Simulation summary

| compound | symmetry | system | method | remark | result | experiment |
|---|---|---|---|---|---|---|
| SnP | P3̄m1 | - | DFT (PBE) | - | volume 26.1 Å^3/atom | - |
| VSSe | - | freestanding sheet, bilayer, parallel stacking, Se over Se | PBE+D3(BJ) | - | near-Fermi-level density of states (DOS, window half-width ≈ 0.2 eV) 0.621 states/eV per atom; degree of spin polarisation around E_F -1.00 %; largest single-site spin moment (m_max) 0.513 Bohr magnetons | - |
| GaSe | - | sheet, two layers, turned 180°, Se over a hollow | PBE+D3(BJ) | - | valence band maximum below the vacuum level 5.45 eV | - |
| Ni6GaGe | P4/mmm | 1 + 1 superlattice | DFT (PBE) | - | calculated density 8.930 g/cc; mean distance to the closest neighbouring atom 2.527 angstrom; lattice constant a 3.582 angstrom; lattice parameter c 7.165 angstrom; average distance d_avg from Ga to the 12 nearest atoms 2.539 angstrom; average distance d_avg from Ge to the 12 nearest atoms 2.528 angstrom | - |
| In2PAs | P-4m2 | - | PBEsol+D3 | - | heat of formation -0.19 eV/atom | - |
| wurtzite CdTe | P63mc | - | GLLB-SC | - | directional harmonic mean hole mass ⟨1/m_h*⟩⁻¹ 0.226 mₑ | CdTe (F-43m): hole mass 0.72 mₑ (of the heavy hole) |
| KLaTiRuO6 | P4/mmm | 2 + 2 superlattice | DFT (PBEsol) | - | volume 11.9 Å^3/atom | - |
| cubic Mg₂Ge | - | - | HSE06 hybrid DFT | - | computed bandgap 0.53 eV | band gap 0.55 eV (cubic) |
| Bi2SeTe2 | - | sheet, two layers, turned 180°, Te over Bi | PBE+D3(BJ) | - | lattice constant a 4.270 angstrom; mean distance to the closest neighbouring atom 3.051 angstrom; vertical distance between the top and bottom atoms 17.38 angstrom; centre-to-centre interlayer spacing 10.11 angstrom | - |
| MnBi2Te4 | - | sheet, two layers, parallel, Te over Te | PBE+rVV10L+U | - | valence band maximum below the vacuum level 4.74 eV | - |
| CdMg3Se2S2 | Cm | 1 + 1 superlattice | r2SCAN meta-GGA | - | electron effective mass m* 0.24 mₑ | - |
| SiTe2 | - | sheet, two layers, parallel, Te over Si | DFT-LDA | - | near-Fermi-level density of states (DOS, window half-width ≈ 0.2 eV) 0.459 states/eV per atom | - |
| MgSnGe₂N₄ | Cm | - | PET-OMAD-S (machine-learned potential) | - | volume 13.3 Å^3/atom | - |
| MoSTe | - | sheet, two layers, turned 180°, S over Mo | DFT-LDA | doubtful: the gap is so narrow that the bands may be crossed or inverted | computed bandgap 0.05 eV | - |
| TaS₂ | - | freestanding sheet, bilayer, 0° twist, S over deeper-lying S | DFT-LDA | - | near-Fermi-level density of states (DOS, window half-width ≈ 0.2 eV) 0.494 states/eV per atom; bilayer binding energy 0.316 J/m2 | - |
| Sc2TaNbO8 | P2 | 1 + 1 superlattice | r2SCAN meta-GGA | - | electron effective mass m* 1.75 mₑ | - |
| GaAlIn₂Sb₄ | R3m | m/n superlattice, m = 1, n = 1 | DFT (PBE) | - | calculated density 5.075 g/cc; mean distance to the closest neighbouring atom 2.741 angstrom; lattice constant a 4.549 angstrom; lattice parameter c 44.55 angstrom; average distance d_avg from Ga to the 4 nearest atoms 2.739 angstrom; average distance d_avg from Al to the 4 nearest atoms 2.738 angstrom | - |
| InSe | - | freestanding sheet, 2L, θ = 0°, Se-over-hollow registry | DFT-LDA | - | bilayer binding energy 0.164 J/m2 | - |
| Sn₂WZrSe₄S₄ | P2 | m/n superlattice, m = 2, n = 2 | DFT (PBEsol) | doubtful: it includes the strain energy of another functional's geometry | heat of formation -0.60 eV/atom | - |
| GeSiO₄ | P2₁ | - | DFT (PBEsol) | - | heat of formation -2.25 eV/atom | - |
| Ga2SeS | - | sheet | r2SCAN+D3(BJ) | doubtful | valence band maximum below the vacuum level 6.24 eV | - |
| Ga2AlInN2As2 | P3m1 | 1 + 1 superlattice | WC | - | near-Fermi-level density of states (DOS, window half-width ≈ 0.4 eV) 0.216 states/eV per atom | - |
| SnGeSi6 | P3m1 | 2 + 2 superlattice | DFT (PBEsol) | - | volume 21.9 Å^3/atom | - |
| Al₂ZnS₄ | - | freestanding sheet, 180°-twisted bilayer, S-on-S stacking | PBE+D3(BJ) | - | near-Fermi-level density of states (DOS, window half-width ≈ 0.2 eV) 0.136 states/eV per atom; bilayer binding energy 0.488 J/m2 | - |